First-principles data

According to HSE06, a Ta-on-Ca substitution (Ta_{Ca}) in monoclinic calcium metavanadate (C2/m, #12) (doped with 25% tantalum) (remark: doubtful: the run may have ended in a false, metastable or unconverged electronic or spin state) has a calculated width of the largest electronic gap close to EF of 2.103 eV, a calculated ε(lowest unoccupied) − ε(highest occupied) of 0.000 eV and a largest on-site spin moment of 0.793 μ_B. According to B3LYP, S substituting for O in CaSnO3 (R-3) (1 in 24) has a calculated width of the largest electronic gap close to EF of 4.426 eV and a calculated ε(lowest unoccupied) − ε(highest occupied) of 4.426 eV. In experiments on undoped CaSnO3 (R-3), the band gap is 4.4 eV (powder, optical absorption). At the r2SCAN+rVV10 level, Mn substituting for Zn in ilmenite-type ZnGeO3 (R-3) (1 in 8) shows a calculated width of the largest electronic gap close to EF of 1.290 eV and a calculated ε(lowest unoccupied) − ε(highest occupied) of 1.290 eV. According to DD-r2SCANH, NbSeI3 (C2/c) has a calculated width of the largest electronic gap close to EF of 1.613 eV and a calculated ε(lowest unoccupied) − ε(highest occupied) of 1.613 eV. According to HSE06, a neutral Ga vacancy (site 1 of 4) in Ga2AlAs3 (P3m1) (36-atom cell) (remark: doubtful: a hybrid seldom loses a moment, so this one has probably kept a false state from its start) has a calculated width of the largest electronic gap close to EF of 0.812 eV, a calculated ε(lowest unoccupied) − ε(highest occupied) of 0.000 eV, a total spin magnetic moment of the cell of 0.000 μ_B and a largest on-site spin moment of 0.001 μ_B. At the HLE17 level, a neutral missing O atom (V_{O}) (site 1 of 3) in monoclinic calcium metaniobate (C2/m, #12) (cell size N_atoms = 36) shows a calculated width of the largest electronic gap close to EF of 3.442 eV and a calculated ε(lowest unoccupied) − ε(highest occupied) of 0.334 eV. According to PBEsol, a Sb-on-Mg substitution (Sb_{Mg}) (site 1 of 2) in triclinic magnesium disulfate (P-1, #2) (doped with 25% antimony) has a calculated width of the largest electronic gap close to EF of 2.589 eV and a calculated ε(lowest unoccupied) − ε(highest occupied) of 0.929 eV. According to HSE06, monoclinic ordered Mg0.5Cd0.5S0.75Se0.25 (Cm, #8) has a calculated width of the largest electronic gap close to EF of 2.807 eV and a calculated ε(lowest unoccupied) − ε(highest occupied) of 2.807 eV. At the DD-RSH-CAM level, a neutral P vacancy in PNO (I212121) (48-atom cell) (remark: doubtful) shows a calculated width of the largest electronic gap close to EF of 2.931 eV. At the HSE06 level, a neutral H interstitial in LaInF6 (Fm-3m) (32-atom cell) shows a calculated width of the largest electronic gap close to EF of 6.149 eV, a calculated ε(lowest unoccupied) − ε(highest occupied) of 6.149 eV, a total spin magnetic moment of the cell of 1 μ_B and a largest on-site spin moment of 0.921 μ_B. According to evGW0@r2SCAN, monoclinic Ag2AuGaF6 (C2/m, #12) has a calculated width of the largest electronic gap close to EF of 3.632 eV and a calculated ε(lowest unoccupied) − ε(highest occupied) of 3.632 eV. According to HSE06, Mg substituting for Hf in HfSe3 (P21/m) (12.5% Mg) has a calculated width of the largest electronic gap close to EF of 0.600 eV and a calculated ε(lowest unoccupied) − ε(highest occupied) of 0.000 eV. In experiments on undoped HfSe3 (ZrSe3 type, P21/m), the optical gap is 1.02 eV (diffuse reflectance spectroscopy). At the HISS level, a neutral Y vacancy (site 2 of 2) in Y2ScInN4 (C2/m) (32-atom cell) shows a calculated width of the largest electronic gap close to EF of 0.953 eV, a calculated ε(lowest unoccupied) − ε(highest occupied) of 0.000 eV, a total spin magnetic moment of the cell of 3 μ_B and a largest on-site spin moment of 0.564 μ_B. At the HSE06 level, an Y-on-Mg substitution (Y_{Mg}) in tetragonal ordered Mg0.4Cd0.2Zn0.4O (I-4m2, #119) (substitution level 1/10) shows a calculated width of the largest electronic gap close to EF of 2.453 eV and a calculated ε(lowest unoccupied) − ε(highest occupied) of 0.000 eV. At the HSE06 level, In3Ga5P2As6 (P1) shows a calculated width of the largest electronic gap close to EF of 0.854 eV and a calculated ε(lowest unoccupied) − ε(highest occupied) of 0.854 eV. According to HSE03, monoclinic bismuth orthoniobate (C2/c, #15) has a calculated width of the largest electronic gap close to EF of 3.478 eV and a calculated ε(lowest unoccupied) − ε(highest occupied) of 3.478 eV. Experimentally, BiNbO4 (phase not stated) has a band gap of 3.5 eV. According to r2SCAN+rVV10, orthorhombic lanthanum lutetium oxide (Pnma, #62) has a calculated width of the largest electronic gap close to EF of 4.733 eV and a calculated ε(lowest unoccupied) − ε(highest occupied) of 4.733 eV. Experimentally, it has an optical gap of 5.6 eV (at an unstated temperature, on a single crystal). According to r2SCAN, Pd substituting for Al in AlN (Fm-3m) (1 in 27) has a calculated width of the largest electronic gap close to EF of 2.858 eV and a calculated ε(lowest unoccupied) − ε(highest occupied) of 0.000 eV. Experimentally, undoped AlN (2H, P63mc) has a band gap of 6.2 eV (300 K). According to GW (G0W0@r2SCAN), a Se-on-Nb substitution (Se_{Nb}) in ilmenite-type lithium metaniobate (R-3, #148) (substitution level 1/8) has a calculated width of the largest electronic gap close to EF of 2.507 eV and a calculated ε(lowest unoccupied) − ε(highest occupied) of 1.917 eV. In experiments on undoped LiNbO3 (trigonal, R3c), the band gap is 4.2 eV (single crystal). At the DD-r2SCANH level, trigonal Na3InCl6 (P-31c, #163) shows a calculated width of the largest electronic gap close to EF of 7.532 eV and a calculated ε(lowest unoccupied) − ε(highest occupied) of 7.532 eV. At the HISS level, a La-on-Sr substitution (La_{Sr}) in orthorhombic strontium dioxide (Cmcm, #63) (substitution level 1/12) shows a calculated width of the largest electronic gap close to EF of 4.127 eV, a calculated ε(lowest unoccupied) − ε(highest occupied) of 4.127 eV, a total spin magnetic moment of the cell of 1 μ_B and a largest on-site spin moment of 0.508 μ_B. According to HSE06, Sr substituting for Ca in CaO2 (C2/c) (1 in 18) has a calculated width of the largest electronic gap close to EF of 5.276 eV and a calculated ε(lowest unoccupied) − ε(highest occupied) of 5.276 eV. According to HSE06, a neutral Zn-on-Sn antisite (Zn_{Sn}) in tetragonal BeZnSn2As4 (I-42m, #121) (cell size N_atoms = 32) has a calculated width of the largest electronic gap close to EF of 0.593 eV and a calculated ε(lowest unoccupied) − ε(highest occupied) of 0.000 eV. At the vdW-DF2 level, a neutral missing Nb atom (V_{Nb}) (4-fold site) in monoclinic MgTiNb2O8 (C2, #5) (cell size N_atoms = 24) (remark: doubtful: the cell isn't fully relaxed) shows a calculated width of the largest electronic gap close to EF of 1.956 eV and a calculated ε(lowest unoccupied) − ε(highest occupied) of 0.000 eV. According to HSE06, tetragonal Rb3NiF7 (P4/mbm, #127) has a calculated width of the largest electronic gap close to EF of 3.054 eV and a calculated ε(lowest unoccupied) − ε(highest occupied) of 3.054 eV. According to LDA, wolframite-type gallium orthotantalate has a calculated width of the largest electronic gap close to EF of 3.417 eV and a calculated ε(lowest unoccupied) − ε(highest occupied) of 3.417 eV. As measured, it has a band gap of 4.61 eV (powder, diffuse reflectance). According to HSE06, As substituting for Sn in ilmenite-type ZnSnO3 (R-3) (1 in 8) has a calculated width of the largest electronic gap close to EF of 3.041 eV and a calculated ε(lowest unoccupied) − ε(highest occupied) of 0.000 eV. Experimentally, undoped ZnSnO3 (R-3) has an optical gap of 3.7 eV (at an unstated temperature, by optical absorption). At the HSE06 level, a neutral missing In atom (V_{In}) (site 2 of 5) in monoclinic ordered In0.625Al0.375As (Pm, #6) (cell size N_atoms = 32) (remark: doubtful: the moment doesn't fit the electron count, so bands are partly filled on this k-mesh) shows a calculated width of the largest electronic gap close to EF of 0.457 eV, a calculated ε(lowest unoccupied) − ε(highest occupied) of 0.000 eV, a total spin magnetic moment of the cell of 1.5 μ_B and a largest on-site spin moment of 0.332 μ_B. According to PBEsol, a Cl-on-O substitution (Cl_{O}) (site 2 of 3) in monoclinic BaHfAs2O8 (C2/m, #12) (substitution level 1/24) has a calculated width of the largest electronic gap close to EF of 1.883 eV and a calculated ε(lowest unoccupied) − ε(highest occupied) of 0.451 eV. At the optB88-vdW level, a Sb-on-As substitution (Sb_{As}) in tetragonal aluminium arsenide (P4_2/mnm, #136) (substitution level 1/16) shows a calculated width of the largest electronic gap close to EF of 1.318 eV and a calculated ε(lowest unoccupied) − ε(highest occupied) of 1.318 eV. Experimentally, undoped AlAs (cubic, F-43m) has a band gap of 2.16 eV (indirect). At the LDA level, a neutral S-on-Pb antisite (S_{Pb}) in monoclinic PbSnSSe (P2_1/m, #11) (cell size N_atoms = 32) shows a calculated width of the largest electronic gap close to EF of 0.342 eV and a calculated ε(lowest unoccupied) − ε(highest occupied) of 0.000 eV. At the HSE06 level, a neutral Al-on-As antisite in Al2PAs (Pca21) (32-atom cell) shows a calculated width of the largest electronic gap close to EF of 0.769 eV and a calculated ε(lowest unoccupied) − ε(highest occupied) of 0.769 eV.